Computed values

r2SCAN meta-GGA gives CoNi3Al2 (P2/m) (remark: doubtful; without LO-TO splitting) a highest zone-center phonon of 358 cm⁻¹.

optB88-vdW gives TiAu4 (I4/m) (remark: without LO-TO splitting) a highest zone-center phonon of 199 cm⁻¹.

HISS gives rocksalt zirconium nitride (shear strain of +6.75% between the [001] and [110] directions) (remark: without LO-TO splitting) a highest zone-center phonon of 531 cm⁻¹.

HSE06 hybrid DFT predicts that YNiB2 (Amm2) (at 6 GPa) (remark: without LO-TO splitting) has a highest zone-center phonon of 1072 cm⁻¹.

GGA-PBEsol gives Cd2Hg2ZnTe5 (R3m) (remark: without LO-TO splitting) a highest zone-center phonon of 179 cm⁻¹.

r2SCAN meta-GGA gives InGaAl2N4 (P-42m) (at 2.5 GPa) (remark: without LO-TO splitting) a highest zone-center phonon of 702 cm⁻¹.

GGA-PBEsol predicts that brannerite-type manganese metavanadate (C2/m) (remark: without LO-TO splitting) has a highest zone-center phonon of 783 cm⁻¹.

GGA-PBEsol gives Ti2WAl3 (Cmmm) (remark: without LO-TO splitting) a highest zone-center phonon of 339 cm⁻¹.

r2SCAN meta-GGA predicts that MgIn2SeS3 (P1) ([100] axis strained uniaxially by +3.6%) (remark: without LO-TO splitting) has a highest zone-center phonon of 339 cm⁻¹.

PET-OMAD-S (machine-learned potential) predicts that Mo2GaC (P-6m2) (remark: without LO-TO splitting) has a highest zone-center phonon of 662 cm⁻¹.

vdW-DF3-opt2 predicts that CuO (cupric oxide) (P4_2/mmc) ((100) in-plane biaxial strain of +4.5%) (remark: without LO-TO splitting) has a highest zone-center phonon of 461 cm⁻¹. Measurements on unstrained CuO (monoclinic tenorite, C2/c) find a highest zone-centre phonon of 633.5 cm⁻¹ (powder, in situ Raman).

DFT-LDA gives Ta3NbRh4 (I4/mmm) (remark: without LO-TO splitting) a highest zone-center phonon of 245 cm⁻¹.

r2SCAN meta-GGA gives B3As2Sb (Imm2) ((010) in-plane biaxial strain of +2.4%) (remark: without LO-TO splitting) a highest zone-center phonon of 662 cm⁻¹.

r2SCAN meta-GGA predicts that KMgCuS2 (P2/c) (at 4.5 GPa) (remark: without LO-TO splitting) has a highest zone-center phonon of 437 cm⁻¹.

HSE06 hybrid DFT gives ZrTiAs (I4/mmm) (at 5 GPa) (remark: without LO-TO splitting) a highest zone-center phonon of 384 cm⁻¹.

r2SCAN meta-GGA gives titanium dioxide-II (Pbcn) ([010] axis strained uniaxially by +1.2%) (remark: without LO-TO splitting) a highest zone-center phonon of 820 cm⁻¹. Measurements on unstrained TiO2 (rutile, P42/mnm) find a highest zone-centre phonon of 826 cm⁻¹ (Raman).